* ZrSnO4 (P212121): DFT-PBEsol calculated bandgap 2.59 eV
* intermetallic ScZr4In (Cmmm): hybrid DFT (HSE06) calculated bandgap 0.00 eV
* Sr2PtO4 (strontium platinum oxide) (Cmmm), in the Ca2PtO4 lattice: DFT (LDA) calculated bandgap 0.66 eV
* AlGaCdSSe3 (P1), (001)-plane biaxial strain: +1%: HSE12 calculated bandgap 3.23 eV
* intermetallic HfPd2Au (Fmmm): r2SCAN+SOC calculated bandgap 0.00 eV
* RbScO2 (rubidium scandium oxide) (P63/mmc), under 6 GPa: r2SCAN+D3(BJ)-ATM calculated bandgap 4.01 eV
* orthorhombic ruthenium diboride, (100)-plane biaxial strain: +1%: vdW-DF-cx calculated bandgap 0.00 eV [experiment: unstrained RuB2 (orthorhombic layered, puckered boron honeycomb, Pmmn): band gap = 0 eV (metallic, no gap)]
* PtWS3Te (P3m1): PBEsol+SOC calculated bandgap 0.00 eV
* InSnSb (indium tin antimonide) (P3m1), +0.75% strain applied along the [0001] axis: HSEsol+SOC calculated bandgap 0.00 eV
* FrInO2 (francium indium oxide) (I-42d), -2% strain applied along the [100] axis: DD-r2SCANH calculated bandgap 4.36 eV
* PbCs2Br2ClI (I4mm): hybrid DFT (HSE06) calculated bandgap 2.87 eV
* InGa3P4 (indium gallium phosphide) (Pm): revPBE0 calculated bandgap 2.58 eV
* Al4As3Sb (P3m1): B1WC calculated bandgap 1.41 eV
* ZrOTe (P4/nmm): hybrid DFT (HSE06) calculated bandgap 1.38 eV
* intermetallic LaCuAl3 (I4mm), in the LaAuAl3 lattice: r2SCAN+rVV10 calculated bandgap 0.00 eV
* LaOsH6 (lanthanum osmium hydride) (R-3m), in the ThOsH6 lattice: DFT (r2SCAN) calculated bandgap 0.00 eV
* Cs2LiScCl6 (cesium lithium scandium chloride) (Fm-3m), under 1 GPa: hybrid DFT (HSE06) calculated bandgap 5.43 eV
* intermetallic YTiRuAg (P4mm), in the YScRuAg lattice: hybrid DFT (HSE06) calculated bandgap 0.00 eV
* In2AlGaS6 (P1): PBEsol+D3(BJ) calculated bandgap 1.60 eV
* Ta3V2CN4 (P-6m2): SCAN calculated bandgap 0.00 eV
* Al2B3N5 (I-4m2), -2% biaxial strain in the (100) plane: hybrid DFT (HSE06) calculated bandgap 3.66 eV
* Be2SeTe (I-42d), (100)-plane biaxial strain: +1.5%: vdW-DF-cx calculated bandgap 2.06 eV
* intermetallic TaMoW2 (Fm-3m): HSEsol calculated bandgap 0.00 eV
* intermetallic ScHfIrAg (F-43m), in the ScHfIrRh lattice: hybrid DFT (HSE06) calculated bandgap 0.00 eV
* Li3Tl2Br5 (lithium thallium bromide) (C2/m), (001)-plane biaxial strain: +1%: hybrid DFT (HSE06) calculated bandgap 4.00 eV
* intermetallic AuAgCu2 (P4/mmm): vdW-DF-cx calculated bandgap 0.00 eV
* stannite-type InCuZn2S4: DFT-PBEsol calculated bandgap 0.80 eV
* NbNiB4 (niobium nickel boride) (Cmmm): DFT (r2SCAN) calculated bandgap 0.00 eV
* Zr2Hf2S5Te3 (Pm): DFT (LDA) calculated bandgap 0.00 eV
* Al2ZnSeTe3 (P1): HISS+SOC calculated bandgap 2.57 eV
* K2GeCl6 (I4/m), shear strain of +1.5% between the [100] and [001] directions: hybrid DFT (HSE06) calculated bandgap 3.34 eV
* AuZn (Pm-3m), on the lattice of AuCu: hybrid DFT (HSE06) calculated bandgap 0.00 eV [experiment: unstrained AuZn (CsCl type, Pm-3m): band gap = 0 eV (a metal, no gap)]